First-principles data

PBE predicts that rhombohedral ScF$_{3}$ in R$\bar{3}$c has a static relative permittivity of 8.4.
PBEsol predicts that TiCuLi$_{2}$NaSe$_{4}$ in P$\bar{4}$2m has a hole eff. mass (directional harmonic avg.) of 1.062 m_e.
PBEsol predicts that Al$_{3}$InN$_{4}$ in P3m1 (biaxial ε$_{∥}$ = +2%, (0001) plane) has a theoretical band-gap energy of 1.27 eV.
MACE-MPA-0 (machine-learned potential) gives NbScO$_{4}$ in Cmmm (under uniaxial strain of +1.5% in the [100] direction, other dimensions fixed) a lowest zone-center optical phonon frequency (negative if imaginary) of -138.6 cm^-1.
LAK gives Ti$_{2}$WTa$_{4}$C$_{7}$ in Cm a theoretical band-gap energy of 0.00 eV.
PBE predicts that Fe2Co3Ni in Cm (+1.5% biaxial strain in the (100) plane) has an atomic volume of 11.5 Å³ per atom.
PBEsol predicts that Zr$_{3}$HfC$_{4}$ in P4/mmm (+1% equibiaxial strain in (001), other strain components zero) has a DOS within ~0.2 eV of E$_{F}$ of 0.150 states/eV per atom, a ΔE vs. the undeformed cell of 4.588 meV/atom and an avg. in-plane stress (+ = tension) of 5.785 GPa.
HSE06@PBE predicts that AlH3 in R-3c (+2% uniaxial strain along [0001]) has a theoretical min. direct gap of 3.165 eV. When unstrained AlH3 (R-3c) is measured, the optical gap is 3.72 eV (powder, UV-vis diffuse reflectance absorption edge).
PBE predicts that Ni$_{5}$MnFe$_{2}$ in Pmmm has a ΔH$_{f}$ of -0.04 eV atom⁻¹.
PET-MAD-S 1.6+D3(BJ) (machine-learned potential) gives Pt$_{3}$S$_{2}$Se$_{4}$ in C2/m (biaxial ε$_{∥}$ = -2.4%, (001) plane) an atomic volume of 20.1 Å³ per atom.
PBEsol gives Nb$_{3}$TaAs$_{2}$Sb$_{2}$ in Cm a ΔH$_{f}$ of -0.43 eV atom⁻¹.
PBEsol predicts that Sr2HfTiO6 in P4/mmm (at 15 GPa) (remark: doubtful) has a hole eff. mass (directional harmonic avg.) of 1.172 m_e.
MACE-MPA-0 (machine-learned potential) predicts that TiZrSr$_{2}$O$_{6}$ in Amm2 (initial space group Amm2) has a VRH shear modulus G of 46.56 GPa, a Young's modulus (Voigt–Reuss–Hill average) of 124.0 GPa, a ν$_{H}$ of 0.332, a longitudinal sound velocity v$_{l}$ (polycrystalline) of 6.123 km s⁻¹, a polycrystalline transverse sound velocity of 3.072 km s⁻¹ and a θ$_{D}$ from elastic constants of 427.6 K.
PBEsol predicts that β-NaS in P6$_{3}$/mmc (+1% equibiaxial strain in (0001), other strain components zero) (remark: doubtful) has an average high-frequency dielectric constant of 4.278 and an isotropically averaged refractive index n(λ → ∞) of 2.068.
mBJ predicts that Li$_{3}$NaH$_{4}$ in Pmmm (biaxial ε$_{∥}$ = +0.75%, (100) plane) has a theoretical min. direct gap of 5.746 eV.
PBEsol gives Cu$_{3}$Co$_{5}$ in Fmm2 an atomic volume of 10.7 Å³ per atom.